Computed values

ZnPbAsSb (space group Cc) was studied in SG4, where its formation energy equals 0.11 eV per atom.
Ra₂AsI (space group #166) was studied in rev-vdW-DF2, where its formation energy equals -1.50 eV per atom.
Rb₂TiBr₂Cl₄ (space group #139) was studied in DFT-PBEsol, where its formation energy equals -1.81 eV per atom.
In6GaSbAs6 (space group R3m) was studied in hybrid DFT (HSE06) (remark: doubtful: it includes the strain energy of another functional's geometry), where its formation energy equals -0.35 eV per atom.
Within MS-B86bl, CoRh₃Si₈ (space group #221) is found to have a formation energy of -0.45 eV per atom.
Within mBEEF, LaPtAu₂ (space group #139) is found to have a formation energy of -0.71 eV per atom.
MnZn2CoSe4 (space group P-42m) was studied in revTPSS (remark: doubtful: it includes the strain energy of another functional's geometry), where its formation energy equals -0.33 eV per atom.
TaAg (space group #123) was studied in DFT-PBEsol, where its formation energy equals 0.33 eV per atom.
PtNi₅ (space group #65) was studied in hybrid DFT (HSE06), where its formation energy equals -0.16 eV per atom.
In₄Al₂P₃Sb₃ (space group #156) was studied in rev-vdW-DF2 (remark: doubtful: it includes the strain energy of another functional's geometry), where its formation energy equals -0.15 eV per atom.
In3Ga2As2P3 (space group R3m) was studied in hybrid DFT (HSE06) (remark: doubtful: it includes the strain energy of another functional's geometry), where its formation energy equals -0.35 eV per atom.
Within PET-OMAD-S (machine-learned potential), L12 PtCu₃ is found to have a formation energy of -0.13 eV per atom. Experimentally, it has a formation enthalpy of -43.2 kJ/mol.
Within DFT-PBEsol, TiNi3Al2 (space group P4/mmm) is found to have a formation energy of -0.58 eV per atom.
Within DFT-PBEsol, Zr5In (space group Cmmm) is found to have a formation energy of -0.18 eV per atom.
Within r2SCAN+D3(BJ)-ATM+SOC, SnGe₃S₈ (space group #12) is found to have a formation energy of -0.39 eV per atom.
LaTaO₄ (space group #88) was studied in SevenNet-l3i5+D3(BJ) (machine-learned potential), where its formation energy equals -3.28 eV per atom.